With DFT (LDA), we obtain for Ag2 Al1 Cu1 Sc4 (space group R-3m, no. 166) (remark: doubtful: it includes the strain energy of another functional's geometry) a ΔHf of -0.3 eV per atom.

With PET-OMat-S (machine-learned potential), we obtain for Ge3 Pb1 S1 Se3 (space group Cm, no. 8) an arithmetic mean of the Voigt and Reuss shear moduli of 16.24 GPa, an isotropic Young's modulus in the Voigt–Reuss–Hill (VRH) scheme of 41.49 GPa, a Poisson's ratio νH in the Hill approximation of 0.278, a speed of sound (longitudinal, polycrystalline) of 3.032 km/s, a vt (polycrystal) of 1.683 km/s and a Debye temperature (elastic) of 190.5 K.

With DFT (PBEsol), we obtain for Hg1 Mg3 Se8 Zn4 (space group P3m1, no. 156) (biaxially strained by -3% in the (0001) plane) a computed minimum direct energy gap of 0.443 eV.

With DFT (r2SCAN), we obtain for Ca1 F6 Na1 Y1 (space group P3, no. 143) a ΔHf of -4.1 eV per atom.

Calculations on Hg1 Pb6 S1 Te6 (space group R3m, no. 160) with DFT (r2SCAN) yield a computed bandgap of 0.4 eV.

With EV93, we obtain for Ni2In-type barium fluoride (at a pressure of 16 GPa) a computed minimum direct energy gap of 6.331 eV. As measured, BaF2 (Fm-3m) at ambient pressure has a smallest direct gap of 11.0 eV (far-UV reflectance).

Calculations on ordered Ni₃Si₀.₅Ge₀.₅ (space group P4/mmm, no. 123) (uniaxial strain ε = -2% along [100]) with PET-OMat-S (machine-learned potential) yield an average volume per atom of 11 Å³ per atom.

With WC, we obtain for Rh3 W1 (space group P6₃/mmc, no. 194) a DOS within ~0.2 eV of EF of 0.751 states/eV per atom.

With hybrid DFT (HSE06), we obtain for Bi1 Na1 O6 Sr1 Ti1 (space group F-43m, no. 216) a computed minimum direct energy gap of 2.464 eV.

With MACE-MPA-0 (machine-learned potential), we obtain for Hf3 O18 Si3 Y4 (space group Cm, no. 8) an average volume per atom of 12 Å³ per atom.

Calculations on Ir2 Si2 U1 (space group P4/nmm, no. 129) with hybrid DFT (HSE06) (remark: not the ground state) yield a DOS within ~0.2 eV of EF of 0.325 states/eV per atom, a near-EF spin polarization of -18.80 % and a largest single-site spin moment (m_max) of 2.041 Bohr magnetons. In experiments on it, the ordered moment is 0.1 μB (CaBe2Ge2 type, for U, neutron diffraction).

With MS1, we obtain for C₁₂H₁₀Cl₂ZnN₂O₄ (space group P-1, no. 2) (uniaxial strain ε = -3% along [100]) a computed bandgap of 2.6 eV.

With DFT (r2SCAN), we obtain for Ba1 Cu3 O4 (space group Cmmm, no. 65) (uniaxial ε_[100] = -2.25%, ε⊥ = 0) (remark: doubtful: the run may have ended in a false, metastable or unconverged electronic or spin state) a magnetization M of 0.0 μB per atom.

Calculations on silica (space group P6₃22, no. 182) with RS-DDH yield a computed minimum direct energy gap of 9.998 eV. In experiments on SiO2 (P42/mnm), the optical gap is 8.75 eV (single crystal, 290 K, optical absorption threshold).

With r2SCAN+D3(BJ), we obtain for C₇H₅F₂NO (space group P2₁, no. 4) (at a pressure of 6 GPa) an average volume per atom of 8 Å³ per atom. Experimentally, C7H5F2NO (P21) at ambient pressure has a volume of 10.34 Å³/atom (123 K, diffraction).

With DFT (LDA), we obtain for Fe6 In1 Si1 (space group R-3m, no. 166) a largest single-site spin moment (m_max) of 2.480 Bohr magnetons.

Calculations on Mn1 Se2 Te2 Zn3 (space group Cmm2, no. 35) (using the MnNi₃Te₂Se₂ cell parameters) with DFT (PBEsol) yield a bulk modulus K of 84 GPa.

Calculations on Fe4 Mg1 Ti3 (space group R-3m, no. 166) with v2-sregTM (remark: doubtful) yield a DOS within ~0.2 eV of EF of 0.767 states/eV per atom, a near-EF spin polarization of -62.57 % and a largest single-site spin moment (m_max) of 1.062 Bohr magnetons.

With DFT (PBEsol), we obtain for zinc-blende copper(I) chloride (space group F-43m, no. 216) an average volume per atom of 19 Å³ per atom. As measured, it has a volume of 19.90 Å³/atom (diffraction).

Calculations on Al1 Br6 Ca1 (space group Fm-3m, no. 225) with r2SCAN-L yield a DOS within ~0.2 eV of EF of 0.984 states/eV per atom.

Calculations on F6 Ni1 Sr2 (space group P-3m1, no. 164) with rSCAN yield a largest single-site spin moment (m_max) of 1.741 Bohr magnetons.

Calculations on Ga1 Si1 Zr6 (space group P-6m2, no. 187) (using the Ti₆GaSi cell parameters) with DFT (r2SCAN) yield a reflectivity at 589 nm of 60.45 %, a n at 589 nm of 3.279, an absorption index k at 589 nm of 3.854, a n at 193 nm of 1.470 and an absorption index k at 193 nm of 2.390.

With rev-vdW-DF2, we obtain for O4 Pt1 Sn1 (space group Cmmm, no. 65) (biaxially strained by -1.5% in the (100) plane) a total energy per atom referenced to zero strain of 9.769 meV per atom and a mean biaxial stress (tension positive) of -8.750 GPa.

With DFT (PBEsol), we obtain for Ge2 Hf1 Ta1 Zr2 (space group P4mm, no. 99) a ΔHf of -0.5 eV per atom.

Calculations on cesium hexafluorosilicate (space group Fm-3m, no. 225) (biaxially strained by +1% in the (111) plane) with hybrid DFT (HSE06) yield a computed minimum direct energy gap of 9.032 eV, a total energy per atom referenced to zero strain of 0.303 meV per atom and a mean biaxial stress (tension positive) of 0.227 GPa.

Calculations on Al1 Ga1 Nb2 O8 (space group Cm, no. 8) (uniaxial strain ε = +0.5% along [001]) with DFT (PBEsol) yield a total energy per atom referenced to zero strain of 0.200 meV per atom and a uniaxial normal stress (compression negative) of 1.137 GPa.

Calculations on thallium nitrite (space group P3₁21, no. 152) (biaxially strained by -1.2% in the (0001) plane) with hybrid DFT (HSE06) yield an average volume per atom of 17 Å³ per atom.

With DFT (PBEsol), we obtain for C1 Si2 Ti2 V2 (space group Cm, no. 8) (at a pressure of 6 GPa) a DOS within ~0.2 eV of EF of 0.649 states/eV per atom.

Calculations on Mn1 Te4 Ti1 (space group C2/m, no. 12) with optB88-vdW yield a magnetization M of 0.5 μB per atom.

Calculations on Ge1 Mn1 Ta1 V1 (space group F-43m, no. 216) (using the VCrMnGe cell parameters) with DFT (r2SCAN) yield a near-EF spin polarization of -0.86 % and a largest single-site spin moment (m_max) of 2.360 Bohr magnetons.

Calculations on Ti2Cu3 (space group I4/mmm) (-0.5% biaxial strain in the (001) plane) with HISS (remark: doubtful: the cells may be in different spin or electronic states, so their differences needn't come from the stated change) yield a DOS within ~0.2 eV of EF of 0.376 states/eV per atom, a near-EF spin polarization of -6.73 % and a largest single-site spin moment (m_max) of 0.710 Bohr magnetons.

With hybrid DFT (HSE06), we obtain for Ag1 Ca2 Cl6 Li1 (space group R3, no. 146) a lattice parameter along the a axis of 6.821 Å, a unit-cell parameter c of 18.62 Å, a volumetric mass density of 2.707 g cm⁻³, a mean nearest-neighbour distance of 2.619 Å, a distance from silver to the closest atom in its first coordination shell of 2.654 Å and a maximum first-shell bond length around silver of 3.009 Å.